Calculated properties

When B1 YbTe is calculated with rVV10, the polycrystalline shear modulus G is 28.0 GPa, the isotropic modulus of elasticity E is 68.4 GPa, the Poisson's ratio of a randomly oriented polycrystal is 0.222, the elastic constant C$_{11}$ is 106 GPa, the elastic constant C$_{12}$ is 8.5 GPa and the elastic constant C$_{13}$ is 8.5 GPa. Experiment gives KNbO3 (Pm-3m) a C11 of 255 GPa (cubic perovskite) and a C12 of 80 GPa (cubic perovskite). We ran revPBE on KNbO3 (space group Pm-3m) and found that its polycrystalline shear modulus G is 110 GPa, its isotropic modulus of elasticity E is 270 GPa, its Poisson's ratio of a randomly oriented polycrystal is 0.228, its elastic constant C$_{11}$ is 357 GPa, its elastic constant C$_{12}$ is 70.1 GPa and its elastic constant C$_{13}$ is 70.1 GPa. We ran r2SCAN on monoclinic Cu2GeS3 (space group Cc) and found that its polycrystalline shear modulus G is 37.0 GPa, its isotropic modulus of elasticity E is 96.5 GPa, its Poisson's ratio of a randomly oriented polycrystal is 0.304, its elastic constant C$_{11}$ is 145 GPa, its elastic constant C$_{12}$ is 56.4 GPa and its elastic constant C$_{13}$ is 47.6 GPa. Measurements on ZnSnAs2 (I-42d) find a Young's modulus of 97.7 GPa. We ran vdW-DF-cx on chalcopyrite ZnSnAs2 (space group I-42d) and found that its polycrystalline shear modulus G is 31.4 GPa, its isotropic modulus of elasticity E is 80.1 GPa, its Poisson's ratio of a randomly oriented polycrystal is 0.275, its elastic constant C$_{11}$ is 85.8 GPa, its elastic constant C$_{12}$ is 46.1 GPa and its elastic constant C$_{13}$ is 45.6 GPa. Measurements on Cu3SbSe4 (I-42m) find a shear modulus of 19 GPa (298 K), a Young's modulus of 53 GPa (298 K) and a Poisson's ratio of 0.3 (polycrystal, 96.6% dense, 295 K, from measured sound velocities). We ran PBE+D3 on famatinite-type Cu$_{3}$SbSe$_{4}$ and found that its polycrystalline shear modulus G is 20.2 GPa, its isotropic modulus of elasticity E is 55.0 GPa, its Poisson's ratio of a randomly oriented polycrystal is 0.363, its elastic constant C$_{11}$ is 84.3 GPa, its elastic constant C$_{12}$ is 58.8 GPa and its elastic constant C$_{13}$ is 58.3 GPa. In experiments on LiBr (Fm-3m), the shear modulus is 15.02 GPa (NaCl structure, polycrystal, 298 K, Voigt-Reuss-Hill average of single-crystal constants, from single-crystal elastic constants), the Young's modulus is 37.67 GPa (NaCl structure, polycrystal, 298 K, Voigt-Reuss-Hill average of single-crystal constants, from single-crystal elastic constants), the Poisson's ratio is 0.259 (rock salt, 300 K, Hill average of single-crystal elastic constants, ultrasonic pulse), the C11 is 39.4 GPa (single crystal, 298 K) and the C12 is 18.9 GPa (300 K). We ran optB86b-vdW on rock-salt LiBr (space group Fm$\bar{3}$m) and found that its polycrystalline shear modulus G is 19.2 GPa, its isotropic modulus of elasticity E is 46.9 GPa, its Poisson's ratio of a randomly oriented polycrystal is 0.223, its elastic constant C$_{11}$ is 51.3 GPa, its elastic constant C$_{12}$ is 16.7 GPa and its elastic constant C$_{13}$ is 16.7 GPa. When the magnesium indium sulfide MgIn$_{2}$S$_{4}$ (space group Imma) is calculated with HSEsol, the polycrystalline shear modulus G is 30.0 GPa, the isotropic modulus of elasticity E is 79.9 GPa and the Poisson's ratio of a randomly oriented polycrystal is 0.333. Measurements on ZnS (P63mc) find a shear modulus of 33.3 GPa (single crystal), a Young's modulus of 87.3 GPa (single crystal), a Poisson's ratio of 0.31 (single crystal), a C11 of 124 GPa (single crystal, ultrasonic), a C12 of 66.3 GPa and a C13 of 50.9 GPa. When wurtzite ZnS is calculated with HSEsol, the polycrystalline shear modulus G is 35.1 GPa, the isotropic modulus of elasticity E is 92.1 GPa, the Poisson's ratio of a randomly oriented polycrystal is 0.311, the elastic constant C$_{11}$ is 130 GPa, the elastic constant C$_{12}$ is 61.8 GPa and the elastic constant C$_{13}$ is 48.5 GPa. Experiment gives Bi12GeO20 (I23) a shear modulus of 32 GPa, a Young's modulus of 82 GPa, a Poisson's ratio of 0.216 (cubic, single crystal, 295 K, Hill average of single-crystal constants, adiabatic, resonance), a C11 of 128 GPa (single crystal, constant electric field) and a C12 of 30.5 GPa (single crystal, 300 K). When Bi12GeO20 (space group I23) is calculated with vdW-DF-cx, the polycrystalline shear modulus G is 35.4 GPa, the isotropic modulus of elasticity E is 89.7 GPa, the Poisson's ratio of a randomly oriented polycrystal is 0.265, the elastic constant C$_{11}$ is 131 GPa, the elastic constant C$_{12}$ is 30.3 GPa and the elastic constant C$_{13}$ is 30.3 GPa. Measurements on GaAsO4 (P3121) find a C11 of 59.3 GPa (by Brillouin spectroscopy, on a single crystal) and a C12 of 21.1 GPa (single crystal, Brillouin spectroscopy). We ran BEEF-vdW on alpha-quartz-type GaAsO4 (space group P3121) and found that its polycrystalline shear modulus G is 24.6 GPa, its isotropic modulus of elasticity E is 60.7 GPa, its Poisson's ratio of a randomly oriented polycrystal is 0.234, its elastic constant C$_{11}$ is 59.2 GPa, its elastic constant C$_{12}$ is 20.7 GPa and its elastic constant C$_{13}$ is 25.3 GPa. We ran RPBE on CoS2 (space group Pa-3) and found that its polycrystalline shear modulus G is 64.6 GPa, its isotropic modulus of elasticity E is 162 GPa, its Poisson's ratio of a randomly oriented polycrystal is 0.251, its elastic constant C$_{11}$ is 188 GPa, its elastic constant C$_{12}$ is 68.2 GPa and its elastic constant C$_{13}$ is 68.2 GPa. When half-Heusler NbFeSb is calculated with HSE06+D3, the polycrystalline shear modulus G is 105 GPa, the isotropic modulus of elasticity E is 270 GPa, the Poisson's ratio of a randomly oriented polycrystal is 0.288, the elastic constant C$_{11}$ is 409 GPa, the elastic constant C$_{12}$ is 114 GPa and the elastic constant C$_{13}$ is 114 GPa. When triclinic CuWO$_{4}$ (space group P$\bar{1}$) is calculated with optB86b-vdW, the polycrystalline shear modulus G is 53.5 GPa, the isotropic modulus of elasticity E is 138 GPa, the Poisson's ratio of a randomly oriented polycrystal is 0.291, the elastic constant C$_{11}$ is 173 GPa, the elastic constant C$_{12}$ is 104 GPa and the elastic constant C$_{13}$ is 97.6 GPa. As measured, Ba2YCu3O7 (Pmmm) has a shear modulus of 38.5 GPa (291 K, bulk YBCO with microcracks), a Young's modulus of 182 GPa (orthorhombic, 300 K, self-flux grown, AFM force spectroscopy) and a Poisson's ratio of 0.21 (ceramic, oxygen content 7-x). When YBCO (Ba2YCu3O7) is calculated with PBE+D3, the polycrystalline shear modulus G is 59.2 GPa, the isotropic modulus of elasticity E is 153 GPa, the Poisson's ratio of a randomly oriented polycrystal is 0.290, the elastic constant C$_{11}$ is 224 GPa, the elastic constant C$_{12}$ is 122 GPa and the elastic constant C$_{13}$ is 67.6 GPa. Measurements on ErPdBi (F-43m) find a Young's modulus of 110 GPa (half-Heusler, polycrystal, spark plasma sintered, PEM). We ran vdW-DF2 on half-Heusler ErPdBi and found that its polycrystalline shear modulus G is 26.4 GPa, its isotropic modulus of elasticity E is 70.0 GPa, its Poisson's ratio of a randomly oriented polycrystal is 0.324, its elastic constant C$_{11}$ is 96.8 GPa, its elastic constant C$_{12}$ is 51.2 GPa and its elastic constant C$_{13}$ is 51.2 GPa. When Nb4AlC3 (P63/mmc) is measured, the shear modulus is 127 GPa, the Young's modulus is 306 GPa (413 MAX phase) and the Poisson's ratio is 0.2 (413 MAX phase). When the niobium aluminum carbide Nb$_{4}$AlC$_{3}$ (space group P6$_{3}$/mmc) is calculated with r2SCAN+D4, the polycrystalline shear modulus G is 156 GPa, the isotropic modulus of elasticity E is 382 GPa, the Poisson's ratio of a randomly oriented polycrystal is 0.223, the elastic constant C$_{11}$ is 448 GPa, the elastic constant C$_{12}$ is 131 GPa and the elastic constant C$_{13}$ is 137 GPa. We ran optB88-vdW on the bismuth manganese telluride Bi$_{2}$MnTe$_{4}$ (space group R$\bar{3}$m) and found that its polycrystalline shear modulus G is 17.6 GPa, its isotropic modulus of elasticity E is 44.7 GPa, its Poisson's ratio of a randomly oriented polycrystal is 0.267, its elastic constant C$_{11}$ is 64.0 GPa, its elastic constant C$_{12}$ is 22.8 GPa and its elastic constant C$_{13}$ is 21.4 GPa. We ran HSEsol on RhAs3 (space group Im-3) and found that its polycrystalline shear modulus G is 92.1 GPa, its isotropic modulus of elasticity E is 228 GPa, its Poisson's ratio of a randomly oriented polycrystal is 0.239, its elastic constant C$_{11}$ is 278 GPa, its elastic constant C$_{12}$ is 79.0 GPa and its elastic constant C$_{13}$ is 79.0 GPa. We ran SCAN on PtAs2 (space group Pa-3) and found that its polycrystalline shear modulus G is 104 GPa, its isotropic modulus of elasticity E is 257 GPa, its Poisson's ratio of a randomly oriented polycrystal is 0.235, its elastic constant C$_{11}$ is 350 GPa, its elastic constant C$_{12}$ is 68.1 GPa and its elastic constant C$_{13}$ is 68.1 GPa. As measured, WB (β, orthorhombic Bf CrB-type, Cmcm) has a Young's modulus of 608 GPa. We ran revPBE on α-WB (space group I4$_{1}$/amd) and found that its polycrystalline shear modulus G is 198 GPa, its isotropic modulus of elasticity E is 496 GPa, its Poisson's ratio of a randomly oriented polycrystal is 0.253, its elastic constant C$_{11}$ is 545 GPa, its elastic constant C$_{12}$ is 229 GPa and its elastic constant C$_{13}$ is 228 GPa. In the lab, Cu (Fm-3m) shows a shear modulus of 46 GPa (fcc), a Young's modulus of 123 GPa (fcc), a C12 of 122 GPa (cubic, single crystal, 298 K, adiabatic), a C44 of 75 GPa (cubic, single crystal, 298 K) and a C66 of 75.2 GPa (single crystal). When fcc Cu is calculated with r2SCAN, the polycrystalline shear modulus G is 58.1 GPa, the isotropic modulus of elasticity E is 156 GPa, the elastic constant C$_{12}$ is 145 GPa, the elastic constant C$_{13}$ is 145 GPa, the elastic constant C$_{44}$ is 92.3 GPa and the elastic constant C$_{66}$ is 92.3 GPa. In experiments on MgF2 (P42/mnm), the shear modulus is 54.7 GPa (298 K, ultrasonic pulse superposition), the Young's modulus is 136 GPa (surface modulus of uncoated optical substrate), the Poisson's ratio is 0.269, the C11 is 138 GPa (single crystal), the C12 is 88 GPa (single crystal) and the C13 is 63.5 GPa (298 K, ultrasonic pulse superposition). When rutile MgF2 (space group P42/mnm) is calculated with r2SCAN, the polycrystalline shear modulus G is 55.1 GPa, the isotropic modulus of elasticity E is 141 GPa, the Poisson's ratio of a randomly oriented polycrystal is 0.277, the elastic constant C$_{11}$ is 144 GPa, the elastic constant C$_{12}$ is 95.2 GPa and the elastic constant C$_{13}$ is 65.2 GPa. In the lab, Be (P63/mmc) shows a shear modulus of 140 GPa (polycrystal, extruded structural-grade beryllium), a Young's modulus of 303 GPa (298 K), a Poisson's ratio of 0.033 (single crystal, Hill average of measured single-crystal constants), a C11 of 292 GPa (single crystal), a C12 of 26.7 GPa (hcp, single crystal, 298 K) and a C13 of 14 GPa (hcp, single crystal, 298 K). We ran BLYP on Be (space group P63/mmc) and found that its polycrystalline shear modulus G is 151 GPa, its isotropic modulus of elasticity E is 320 GPa, its Poisson's ratio of a randomly oriented polycrystal is 0.0591, its elastic constant C$_{11}$ is 299 GPa, its elastic constant C$_{12}$ is 24.9 GPa and its elastic constant C$_{13}$ is 21.4 GPa. Experimentally, TiN (Fm-3m) has a shear modulus of 210 GPa (polycrystal, 298 K), a Young's modulus of 350 GPa, a Poisson's ratio of 0.222 (ceramic, hot isostatically pressed at 180 MPa, about 99.3% dense, vibrating discs), a C11 of 625 GPa (cubic) and a C12 of 165 GPa (cubic). We ran HSE06 on rock-salt TiN (space group Fm$\bar{3}$m) and found that its polycrystalline shear modulus G is 210 GPa, its isotropic modulus of elasticity E is 516 GPa, its Poisson's ratio of a randomly oriented polycrystal is 0.227, its elastic constant C$_{11}$ is 649 GPa, its elastic constant C$_{12}$ is 147 GPa and its elastic constant C$_{13}$ is 147 GPa. In the lab, Mg3Bi2 (P-3m1) shows a shear modulus of 13.4 GPa (resonant ultrasound spectroscopy) and a Young's modulus of 36 GPa (by resonant ultrasound spectroscopy). When α-Mg$_{3}$Bi$_{2}$ (space group P$\bar{3}$m1) is calculated with HSE06, the polycrystalline shear modulus G is 15.3 GPa, the isotropic modulus of elasticity E is 40.8 GPa, the Poisson's ratio of a randomly oriented polycrystal is 0.333, the elastic constant C$_{11}$ is 68.0 GPa, the elastic constant C$_{12}$ is 35.2 GPa and the elastic constant C$_{13}$ is 21.3 GPa. In experiments on Ir (Fm-3m), the shear modulus is 214 GPa, the Young's modulus is 524 GPa (bulk value), the Poisson's ratio is 0.26, the C11 is 600 GPa (fcc, single crystal, 298 K) and the C12 is 252 GPa (0 K). When fcc Ir (space group Fm-3m) is calculated with revPBE, the polycrystalline shear modulus G is 215 GPa, the isotropic modulus of elasticity E is 533 GPa, the Poisson's ratio of a randomly oriented polycrystal is 0.237, the elastic constant C$_{11}$ is 568 GPa, the elastic constant C$_{12}$ is 223 GPa and the elastic constant C$_{13}$ is 223 GPa. When B1 BaS is calculated with r2SCANh, the polycrystalline shear modulus G is 26.2 GPa, the isotropic modulus of elasticity E is 65.8 GPa, the Poisson's ratio of a randomly oriented polycrystal is 0.255, the elastic constant C$_{11}$ is 98.6 GPa, the elastic constant C$_{12}$ is 17.7 GPa and the elastic constant C$_{13}$ is 17.7 GPa. When ZrW2O8 (P213) is measured, the C11 is 161.8 GPa (0 K, resonant ultrasound) and the C12 is 75.5 GPa (0 K, resonant ultrasound). When alpha-ZrW$_{2}$O$_{8}$ is calculated with revPBE, the polycrystalline shear modulus G is 30.9 GPa, the isotropic modulus of elasticity E is 82.0 GPa, the Poisson's ratio of a randomly oriented polycrystal is 0.328, the elastic constant C$_{11}$ is 127 GPa, the elastic constant C$_{12}$ is 55.8 GPa and the elastic constant C$_{13}$ is 55.8 GPa. Experiment gives BaMgF4 (Cmc21) a shear modulus of 33.18 GPa (orthorhombic, 293 K, Hill average of single-crystal constants, ultrasonic pulse) and a Poisson's ratio of 0.269 (orthorhombic, 293 K, Hill average of measured single-crystal constants, ultrasonic pulse). When the barium magnesium fluoride BaMgF$_{4}$ (space group Cmc2$_{1}$) is calculated with PBEsol, the polycrystalline shear modulus G is 31.2 GPa, the isotropic modulus of elasticity E is 79.9 GPa, the Poisson's ratio of a randomly oriented polycrystal is 0.282, the elastic constant C$_{11}$ is 142 GPa, the elastic constant C$_{12}$ is 36.7 GPa and the elastic constant C$_{13}$ is 66.4 GPa. We ran BEEF-vdW on K2Mg(CO3)2 (space group R-3m) and found that its polycrystalline shear modulus G is 26.5 GPa, its isotropic modulus of elasticity E is 67.8 GPa, its Poisson's ratio of a randomly oriented polycrystal is 0.282, its elastic constant C$_{11}$ is 147 GPa, its elastic constant C$_{12}$ is 47.5 GPa and its elastic constant C$_{13}$ is 22.1 GPa. We ran LAK on Ti$_{2}$GeC MAX phase (space group P6$_{3}$/mmc) and found that its polycrystalline shear modulus G is 115 GPa, its isotropic modulus of elasticity E is 280 GPa, its Poisson's ratio of a randomly oriented polycrystal is 0.211, its elastic constant C$_{11}$ is 298 GPa, its elastic constant C$_{12}$ is 76.9 GPa and its elastic constant C$_{13}$ is 97.4 GPa. When Cs$_{2}$W$_{3}$O$_{9}$(TeO$_{3}$) (space group P6$_{3}$) is calculated with r2SCANh, the polycrystalline shear modulus G is 29.4 GPa, the isotropic modulus of elasticity E is 75.4 GPa, the Poisson's ratio of a randomly oriented polycrystal is 0.281, the elastic constant C$_{11}$ is 158 GPa, the elastic constant C$_{12}$ is 67.4 GPa and the elastic constant C$_{13}$ is 29.9 GPa.